DFT results

BEEF-vdW run on CdZn2S2Se (space group R3m) finished: atomic volume = 24 A^3/atom
GFN1-xTB (tight binding) run on 6H-silicon carbide (space group P6_3mc), +1% biaxial strain in the (10-10) plane finished: atomic volume = 11 A^3/atom [experimental value: unstrained SiC (6-layer polytype, P63mc): volume = 10.36 Å³/atom (diffraction)]
r²SCAN run on TiRhGa (space group P6_3/mmc) finished: atomic volume = 14 A^3/atom
PET-OMAD-S (machine-learned potential) run on TiTaNbRh (space group F-43m) finished: atomic volume = 16 A^3/atom
GGA-PBEsol run on InGaAl4N2As4 (space group Cm) (remark: doubtful: it relaxed to a cell whose proportions differ from the given one's by over 8%) finished: atomic volume = 19 A^3/atom
r²SCAN run on Cd5Se3Te2 (space group Imm2) finished: atomic volume = 31 A^3/atom
GAM run on HfTaCd (space group P4/nmm) finished: atomic volume = 21 A^3/atom
LAK run on LaAg2Al2 (space group I4/mmm), at 6 GPa finished: atomic volume = 21 A^3/atom